First-principles data

| compound | space group | system | theory | remark | result | measured |
|---|---|---|---|---|---|---|
| ThOI2 | R3m | - | optB86b-vdW | - | net spin moment 0.00 μB/atom | - |
| PbO2 | Fm-3m | (311) surface | r²SCAN+rVV10 | - | surface energy 1.16 J m⁻² | - |
| MoS2: monolayer MoS2 with 1 Mo, 1 O and 2 H added, structure c6f761 | - | - | r²SCAN | - | energy relative to the starting structure -2.62 eV | - |
| ErNi2As2 | I4/mmm | - | LDA | - | average volume per atom 14.9 A^3/atom | - |
| Σ11(113) grain boundary in palladium with co-segregated copper and antimony | - | - | PBE | - | γ_GB 0.187 J m⁻²; embrittling potency of the solute 0.203 eV per solute; GB excess volume 0.970 Å | - |
| SiO2: α-quartz with 2 C, 1 N and 1 H added, and 2 Si removed, structure 61edd9 | - | - | PBEsol | - | energy relative to the starting structure -0.32 eV | - |
| defect chalcopyrite ZnGa2S4 | I-4 | - | HSE06+D3 | - | net spin moment 0.00 μB/atom | - |
| Hf2InN | P6_3/mmc | - | r²SCAN | - | enthalpy of formation -1.14 eV atom⁻¹ | - |
| AuThNTe | P4/nmm | - | r²SCAN+rVV10 | - | enthalpy of formation -1.24 eV atom⁻¹ | - |
| LiZrGa2 | P4/mmm | (101) surface | r²SCAN+rVV10 | - | surface energy 1.81 J m⁻² | - |
| HfO2: the (−111) surface of monoclinic HfO2 with 3 F, 1 O and 2 H added, structure 0c881d | - | - | r²SCAN | - | energy relative to the starting structure -1.34 eV | - |
| KFe(CN)3 | Fm-3m | (110) facet, spin-restricted | r²SCAN+rVV10 | - | E_vac − E_VBM 5.62 eV | - |
| KBi2CuTe4 | P2/m | - | r²SCAN | - | enthalpy of formation -0.43 eV atom⁻¹ | - |
| Si: silicon with 1 B added and 4 Si removed, in charge state −2, structure 00293c | - | - | PBEsol | - | energy relative to the starting structure -0.47 eV | - |
| cadmium pyrovanadate (Cd2V2O7) | C2/m | point defect H_i | the study of a defect in HSE06 (on r²SCAN's structures) | - | depth of the hydrogen interstitial donor level below the conduction band edge, from HSE06 1.35 eV; deepest defect energy level above the VBM or below the CBM, whichever is closer (DFT-HSE06) 1.35 eV | - |
| La3ThN4 | Pm-3m | (100) facet | r²SCAN | - | surface energy 0.69 J m⁻² | - |
| Eu2ThO4Se | P4/mmm | - | r²SCAN | the magnetic order is undecided | largest local moment 6.06 μ_B; magnetization 1.00 T; absolute spin polarisation at the Fermi level 100 % | - |
| InF3 | R-3c | - | r²SCAN+rVV10 | - | average volume per atom 14.0 A^3/atom | volume 15.19 Å³/atom (diffraction) |
| ThPa9 | P4/nmm | (001) facet | RPBE | - | adsorption energy of atomic oxygen at the GGA-RPBE level -2.32 eV | - |
| CdSeO4 | Cmcm | - | a hybrid's calculation of manganese's light (HSE06 ΔSCF on r²SCAN+U's structure, scaled to measurement) | - | photon energy of Mn(II) emission 2.41 eV | - |
| ErPt | Pnma | (211) facet | r²SCAN | - | surface energy 1.36 J m⁻² | - |
| In2O3 supercell with 1 missing In and an extra 1 Ga, 1 O and 1 H (q = +1, structure 86755d) | - | - | PBEsol | - | energy relative to the starting structure -0.07 eV | - |
| AlGa3P4 region 2.5 µm thick with a doping level of 8 × 10¹⁵ cm⁻³ | - | - | band-to-band tunnelling in the simulated diode, from HSE06-matched PBE bands | an upper limit | log10 of the tunneling current at the breakdown voltage -20 A/cm² | - |
| FeCoGeAs | P2_1/c | - | r²SCAN | - | largest local moment 1.74 μ_B; magnetization 0.00 T; absolute spin polarisation at the Fermi level 0.0 %; energy gain of the FM state over the most stable alternative spin configuration -74 meV per magnetic atom | - |